First-principles data

When unstrained GaN (P63mc) is measured, the highest zone-centre phonon is 692 cm⁻¹ (300 K, inelastic x-ray scattering). Calculations on wurtzite GaN (space group P63mc) (+1.5% shear strain between [0001] and [1-100]) with r²SCAN (remark: without LO-TO splitting) yield a highest optical phonon frequency at Γ of 696 1/cm.
With HSE, we obtain for MnCu2Ga (space group Fm-3m) (remark: without LO-TO splitting) a highest optical phonon frequency at Γ of 215 1/cm.
With HISS, we obtain for Ti2N (space group R-3m) (remark: without LO-TO splitting) a highest optical phonon frequency at Γ of 645 1/cm.
With GGA-PBEsol, we obtain for GePb3C3Sn (space group Amm2) (remark: without LO-TO splitting) a highest optical phonon frequency at Γ of 468 1/cm.
With rVV10, we obtain for CdGe2Cl6 (space group C2/m) (remark: without LO-TO splitting) a highest optical phonon frequency at Γ of 238 1/cm.
Calculations on Hg5SSeTe3 (space group R3m) (uniaxially strained by -1% along [0001]) with Stillinger-Weber (force field) (remark: without LO-TO splitting) yield a highest optical phonon frequency at Γ of 319 1/cm.
With PET-OMat-S+D3(BJ) (machine-learned potential), we obtain for ZrRhP (space group F-43m) (remark: without LO-TO splitting) a highest optical phonon frequency at Γ of 257 1/cm.
With PET-OMAD-S (machine-learned potential), we obtain for Na2CdGeTe2Se2 (space group C2) (lattice fixed to that of Ag2CdGeTe2Se2) (remark: without LO-TO splitting) a highest optical phonon frequency at Γ of 284 1/cm.
With r²SCAN, we obtain for Fr4Na4Te3Se (space group I4mm) (uniaxial strain ∥ [110]: +3%, transverse dimensions constant) (remark: without LO-TO splitting) a highest optical phonon frequency at Γ of 179 1/cm.
With GGA-PBEsol, we obtain for YBO3 (space group P21/m) (remark: without LO-TO splitting) a highest optical phonon frequency at Γ of 1302 1/cm.
With r²SCAN, we obtain for InB4NAs4 (space group R3m) (remark: without LO-TO splitting) a highest optical phonon frequency at Γ of 945 1/cm.
Calculations on BaMgAg2Al (space group I-4m2) with PET-MAD-S 1.6 (machine-learned potential) (remark: without LO-TO splitting) yield a highest optical phonon frequency at Γ of 225 1/cm.
With GFN1-xTB (tight binding), we obtain for Ge3Si2 (space group R-3m) (+4.5% (0001) biaxial strain, out-of-plane dimension fixed) (remark: without LO-TO splitting) a highest optical phonon frequency at Γ of 317 1/cm.
Calculations on Si2Ge3C (space group Imm2) with HSE (remark: without LO-TO splitting) yield a highest optical phonon frequency at Γ of 671 1/cm.
With HSE, we obtain for TiCu3 (space group Fm-3m) (remark: without LO-TO splitting) a highest optical phonon frequency at Γ of 267 1/cm.
As measured, unstrained BiFeO3 (rhombohedral R3c) has a highest zone-centre phonon of 525 cm⁻¹ (bulk sample, E mode, Raman spectroscopy). With r²SCAN, we obtain for rhombohedral BiFeO3 (space group R3c) (-2% biaxial strain parallel to (10-10)) (remark: without LO-TO splitting) a highest optical phonon frequency at Γ of 641 1/cm.
Calculations on KYSTe (space group R3m) with r²SCAN (remark: without LO-TO splitting) yield a highest optical phonon frequency at Γ of 239 1/cm.
Calculations on Sc3InN4 (space group Pmmm) with PET-OMAD-S (machine-learned potential) (remark: without LO-TO splitting) yield a highest optical phonon frequency at Γ of 593 1/cm.
With GGA-PBEsol, we obtain for InAl4P3Sb2 (space group R3m) (remark: without LO-TO splitting) a highest optical phonon frequency at Γ of 443 1/cm.
With PET-OMat-S (machine-learned potential), we obtain for L12 TaRh3 ([110]–[001] shear strain: +4.5%) (remark: without LO-TO splitting) a highest optical phonon frequency at Γ of 241 1/cm.
With SevenNet-l3i5 (machine-learned potential), we obtain for NaOsF6 (space group R-3m) (remark: without LO-TO splitting) a highest optical phonon frequency at Γ of 672 1/cm.
Calculations on AlNbO4 (space group Cmmm) with r²SCAN (remark: without LO-TO splitting) yield a highest optical phonon frequency at Γ of 839 1/cm.
With PET-OMAD-S (machine-learned potential), we obtain for CdPb3S2Se2 (space group Pmm2) (remark: without LO-TO splitting) a highest optical phonon frequency at Γ of 193 1/cm.
Calculations on Al5P2As2Sb (space group R3m) (at 3 GPa) with r²SCAN (remark: without LO-TO splitting) yield a highest optical phonon frequency at Γ of 472 1/cm.